Simulation summary

Crystal & Symmetry & Case & experiment & Method & Remark & Result \\
\hline
IrAl2 & Fm-3m & - & - & revTPSS & - & near-Fermi-level density of states (DOS, window half-width ≈ 0.2 eV) 0.420 states/eV per atom; mean carrier speed at the Fermi energy 8.486 10⁵ m/s \\
Nb2W5 & R-3m & +0.5% biaxial strain in the (0001) plane & - & HSE06 hybrid DFT & doubtful: differences from other cells or methods may come from unequal k-meshes, smearings or other settings & mean in-plane normal stress in the tension-positive convention 1.635 GPa \\
MoNb3C2N2 & P3m1 & - & - & DFT (PBEsol) & - & near-Fermi-level density of states (DOS, window half-width ≈ 0.2 eV) 0.304 states/eV per atom; isotropic shear modulus μ (Hill approximation) 195.2 GPa; modulus of elasticity (Hill average) 488.5 GPa; C11 560.4 GPa; C12 229.3 GPa; C13 143.6 GPa \\
Sc$_2$HfTe$_4$ & Cmmm & - & - & r2SCAN+SOC & - & V/N 28.1 Å^3/atom \\
CaO & P63/mmc & - & CaO (Fm-3m): band gap 6.9 eV (direct, optical) & optB88-vdW & - & calculated band gap E$_g$ 3.21 eV \\
Mg$_2$C$_3$ (magnesium sesquicarbide) & C2/m & - & Mg2C3 (Pnnm): formation enthalpy 79.5 kJ/mol, or 0.1648 eV/atom (quoted from the NIST-JANAF tables) & RPA@r2SCAN & - & formation enthalpy 0.08 eV per atom \\
Ti2Ni2GeSi & R3m & - & - & HSE06 hybrid DFT & - & formation enthalpy -0.80 eV per atom \\
WCu$_5$ & R32 & constrained to the WPt$_5$ lattice & - & r2SCAN meta-GGA & doubtful: the cells may be in different spin or electronic states, so their differences needn't come from the stated change & near-Fermi-level density of states (DOS, window half-width ≈ 0.2 eV) 0.592 states/eV per atom; direction-averaged Drude plasma frequency 2.849 eV; in-plane Drude plasma frequency 2.891 eV; Drude ħω_p (c-axis component) 2.763 eV; direction-averaged ρλ 20.21 10⁻¹⁶ Ω m²; basal-plane resistivity scaling figure of merit (ρ$_{0λ}$) 19.37 10⁻¹⁶ Ω m² \\